Calculated properties

With MACE-MPA-0 (machine-learned potential), we obtain for Ti2PdNiZn2In2 in P-4m2 an energy of formation of -0.26 eV/atom. Calculations on MgRuPdIn in F-43m (-0.8% biaxial strain in the (111) plane) with r2SCAN yield a density of states within about 0.2 eV of the Fermi level of 0.392 states/eV per atom, a mean Fermi velocity of 6.017 10⁵ m/s, an energy relative to the unstrained cell of 1.907 meV/atom and a mean in-plane stress, positive in tension of -2.440 GPa. Calculations on orthorhombic CsIO3 in Pmn21 with evGW0@r2SCAN yield an onset of strong absorption (10 per μm) of 5.166 eV, a reflectance at 589 nm of 10.16 %, a refractive index at 589 nm of 1.936, an extinction coefficient at 589 nm of 0.000, a refractive index at 193 nm of 2.189 and an extinction coefficient at 193 nm of 0.776. With r2SCAN, we obtain for tetragonal ZrPdAg2 in I4/mmm a density of states within about 0.2 eV of the Fermi level of 0.656 states/eV per atom, a mean Fermi velocity of 3.296 10⁵ m/s, a Drude plasma energy (mean over directions) of 3.928 eV, a Drude plasma energy (in the basal plane) of 4.561 eV, a Drude plasma energy (along c) of 2.161 eV and a resistivity times mean free path, ρλ (mean over directions) of 15.76 10⁻¹⁶ Ω m². Calculations on VAu in P4/nmm (at 16 GPa) with rSCAN yield a density of states within about 0.2 eV of the Fermi level of 0.533 states/eV per atom, a mean Fermi velocity of 4.031 10⁵ m/s, a spin polarisation near the Fermi level of 28.57 % and a largest spin moment on one atom of 0.809 μB. Calculations on monoclinic RbKTl2BrCl3 in Pm with LAK yield a theoretical band gap of 3.94 eV. Calculations on tetragonal Hf8Rh2AgAu in I4/mmm (biaxially strained by -1% in the (110) plane) with r2SCAN (remark: without LO-TO splitting) yield a top optical phonon of 179 cm-1. Calculations on Y8Si5C in I-4 with PET-OMat-S (machine-learned potential) yield a lowest optical phonon at the zone centre (negative if imaginary) of -41.81 cm⁻¹. When unstrained Fe3Ga (Pm-3m) is measured, the volume is 12.67 Å³/atom (diffraction). With HSE03, we obtain for L12 Fe3Ga in Pm-3m (-2% biaxial strain in the (001) plane) a volume of 13.0 Å³/atom. With LDA, we obtain for Ti2LiAl3 in Cmmm a volume of 15.1 Å³/atom. With HSE06, we obtain for cubic MnTiF6 in Fm-3m (uniaxially strained by +2% along [111]) (remark: doubtful: two programs disagree under PBEsol) a lowest optical phonon at the zone centre (negative if imaginary) of 13.72 cm⁻¹. Calculations on half-Heusler YPdSb with B3LYP yield a theoretical smallest direct gap of 1.755 eV. As measured, unstrained BP (F-43m) has a volume of 11.77 Å³/atom (diffraction). Calculations on c-BP (uniaxially strained by -3.6% along [001]) with r2SCANh yield a volume of 11.3 Å³/atom. Calculations on rhombohedral CsKS in R-3m with r2SCAN yield a hole mass (harmonic mean over directions) of 3.385 m_e. Calculations on ZrSe in P4/nmm with r2SCAN yield a density of states within about 0.4 eV of the Fermi level of 0.559 states/eV per atom and a highest zone-centre vibration of the computed cell of 233.1 cm⁻¹. Calculations on Ba2Cd6BiSb in Amm2 with PET-OMat-S (machine-learned potential) yield a lowest optical phonon at the zone centre (negative if imaginary) of 30.17 cm⁻¹. Calculations on monoclinic V4CN in C2/m with PBEsol yield a lowest optical phonon at the zone centre (negative if imaginary) of 220.9 cm⁻¹, an electron-phonon coupling constant λ of 0.299 and an electrons' mean free path at 300 K of 6.929 nm. Calculations on rhombohedral ordered Cd0.6Hg0.4Se in R3m with PBEsol yield a lowest optical phonon at the zone centre (negative if imaginary) of 19.65 cm⁻¹. Calculations on rhombohedral RaSrSTe in R3m (uniaxially strained by +3% along [0001]) with B3LYP yield a theoretical band gap of 2.91 eV. With HSE06, we obtain for tetragonal ZrNi2Si2 in I4/mmm (uniaxially strained by +0.75% along [001]) a theoretical band gap of 0.00 eV. Calculations on rhombohedral HgZnSeTe in R3m with SevenNet-l3i5+D3(BJ) (machine-learned potential) yield a bulk modulus of 49 GPa. Calculations on orthorhombic TiSiC2 in Pmn21 with HSEsol yield a theoretical smallest direct gap of 1.922 eV. Measurements on MnAu2 (I4/mmm) find an ordered moment of 3.5 μB (for Mn). Calculations on MnAu2 in I4/mmm with r2SCAN yield a density of states within about 0.4 eV of the Fermi level of 0.316 states/eV per atom, a spin polarisation near the Fermi level of -13.39 % and a largest spin moment on one atom of 4.229 μB. Calculations on trigonal Al2B6N5P3 in P3m1 with PET-OMAD-S (machine-learned potential) yield a bulk modulus of 206 GPa. As measured, Rh (Fm-3m) at ambient pressure has a resistivity of 4.3 μΩ cm (polycrystal, 273.2 K), a resistivity of 4.51 μΩ cm (annealed) and an electron–phonon coupling constant of 0.27 (empirical, from tunnelling, Tc and specific heat). With r2SCAN, we obtain for hexagonal close-packed Rh (at 12 GPa) a resistivity from phonons at 300 K (in the basal plane) of 8.916 μΩ cm, a resistivity from phonons at 300 K (along c) of 5.911 μΩ cm, an electron-phonon coupling constant λ of 0.490 and an electrons' mean free path at 300 K of 5.611 nm. Calculations on cubic Pt3Pb in Pm-3m (at the lattice parameters of Pt3Al) with PET-MAD-S 1.6 (machine-learned potential) (remark: without LO-TO splitting) yield a top optical phonon of 224 cm-1. Calculations on YScN2 in Pmmn (+1.5% biaxial strain in the (001) plane) with r2SCAN yield a lattice constant a of 3.368 Å, a lattice constant b of 4.806 Å, a lattice constant c of 6.618 Å, a density of 5.018 g/cm³, a mean distance to the nearest neighbour of 2.321 Å and a shortest distance from Sc to its first shell of neighbours of 2.281 Å. With SevenNet-0 (machine-learned potential), we obtain for triclinic TlHGeF6 in P1 a bulk modulus of 11 GPa. Calculations on trigonal Ba3Au2Zn2As4 in P-3m1 with MACE-MPA-0 (machine-learned potential) yield a volume of 26.8 Å³/atom. With CHGNet 0.3.0 (machine-learned potential), we obtain for orthorhombic Hf3CO2 in Immm (biaxially strained by -2% in the (001) plane) (remark: without LO-TO splitting) a top optical phonon of 603 cm-1. With PBEsol, we obtain for tetragonal NiZn4Cu2 in I4/mmm (at the lattice parameters of NiAu4Cu2) a theoretical band gap of 0.00 eV. With PBEsol, we obtain for orthorhombic InAl2NP2 in Imm2 (biaxially strained by +3% in the (001) plane) a volume of 18.5 Å³/atom.